Q: What does r2SCAN meta-GGA give for Sn7Ge16RuO48 (P1)?
A: The theoretical bandgap is 0.84 eV.

Q: What does DD-r2SCANH with spin-orbit coupling give for Ba6Mg7F26 (Immm)?
A: The theoretical bandgap is 12.61 eV.

Task: estimate the HSE06 hybrid DFT result for strontium gallate (SrGa2O4) (Pnma).
Answer: theoretical bandgap 4.64 eV
Experimentally, SrGa2O4 (phase not stated) has an optical gap of 4.7 eV (optical absorption).

Q: What does r2SCAN meta-GGA give for Zr4Ti3 (P63/m)?
A: The theoretical bandgap is 0.00 eV.

Task: estimate the DFT (PBEsol) result for Ta3Cr3N (Fd-3m).
Answer: theoretical bandgap 0.00 eV

Q: What does r2SCAN meta-GGA give for CaTi2O5 (Pmmn)?
A: The theoretical bandgap is 3.53 eV.

Task: estimate the HSE06 hybrid DFT result for Cu2ScTe3 (C2/m).
Answer: theoretical bandgap 0.00 eV

Task: estimate the HSE06 hybrid DFT result for Mg2Ti3O8 (P63mc).
Answer: theoretical bandgap 4.39 eV

Q: What does HSE06 hybrid DFT give for Bi7Al8W(BO3)16 (C2)?
A: The theoretical bandgap is 3.00 eV.

Task: estimate the r2SCAN meta-GGA result for B2C18O4F12 (C2/c).
Answer: theoretical bandgap 2.97 eV

Q: What does r2SCAN+rVV10 give for Np3Te4 (I-43d)?
A: The theoretical bandgap is 0.00 eV.

Task: estimate the HSE06 hybrid DFT result for Ba3H2As4O14 (C2/c).
Answer: theoretical bandgap 5.65 eV

Q: What does an optimally tuned hybrid with spin-orbit coupling give for Al2SnTe (I-42d)?
A: The theoretical bandgap is 1.53 eV.

Q: What does HSE06 hybrid DFT give for MgAu2F8 (P21/c)?
A: The theoretical bandgap is 4.14 eV.

Task: estimate the HSE06 hybrid DFT result for KCuZrS3 (Cmcm).
Answer: theoretical bandgap 1.49 eV
In experiments on it, the optical gap is 1.4 eV (at an unstated temperature, by diffuse reflectance, on a powder).

Task: estimate the HSE06 hybrid DFT result for sodium zinc orthosilicate (Na2ZnSiO4) (Pc).
Answer: theoretical bandgap 5.06 eV

Q: What does HSE06 hybrid DFT give for Sm2BeGa2O7 (P-421m) (remark: 4f levels left out)?
A: The theoretical bandgap is 5.25 eV.

Task: estimate the HSE06 hybrid DFT result for lithium calcium silicate (Li2CaSiO4) (I-42m).
Answer: theoretical bandgap 7.23 eV

Q: What does r2SCAN meta-GGA give for Sc4TaN5 (P63/mmc)?
A: The theoretical bandgap is 0.00 eV.

Q: What does DD-r2SCANH with spin-orbit coupling give for GaSe2 (P-1)?
A: The theoretical bandgap is 1.60 eV.

Q: What does r2SCAN meta-GGA give for MgNb2O6 (P21/c)?
A: The theoretical bandgap is 3.10 eV.
When MgNb2O6 (Pbcn) is measured, the optical gap is 4.2 eV (single crystal, 15 K, optical absorption edge).

Task: estimate the GW (G₀W₀@r2SCAN) result for sodium silicide (NaSi) (C2/c) (start: r²SCAN).
Answer: theoretical bandgap 2.05 eV

Task: estimate the HSE06 hybrid DFT result for Sr2ErBiO6 (P21/c) (remark: 4f levels left out).
Answer: theoretical bandgap 3.79 eV

Q: What does r2SCAN meta-GGA give for LiSrGaN2 (C2/m)?
A: The theoretical bandgap is 2.52 eV.

Task: estimate the DD-r2SCANH with spin-orbit coupling result for rhombohedral BaTiO3 (R3m).
Answer: theoretical bandgap 4.47 eV
When BaTiO3 (tetragonal, P4mm) is measured, the band gap is 3.2 eV (approximate).

Task: estimate the HSE06 hybrid DFT result for InGaTe (I41md).
Answer: theoretical bandgap 0.00 eV

Task: estimate the HSE06 hybrid DFT result for Mg2GaSbO6 (R3).
Answer: theoretical bandgap 5.06 eV

Q: What does r2SCAN meta-GGA give for Sc24Al40O95Te (P1)?
A: The theoretical bandgap is 2.70 eV.

Q: What does HSE06 hybrid DFT give for half-Heusler YNiBi (F-43m)?
A: The theoretical bandgap is 0.31 eV.

Q: What does DD-r2SCANH with spin-orbit coupling give for CaGaAlSe4 (Ama2)?
A: The theoretical bandgap is 3.71 eV.

Task: estimate the HSE06 hybrid DFT result for In5SnSb3Te (C2221).
Answer: theoretical bandgap 0.32 eV

Q: What does r2SCAN meta-GGA give for LiZr15Nb3C15 (C2/m) (spin polarization neglected)?
A: The theoretical bandgap is 0.00 eV.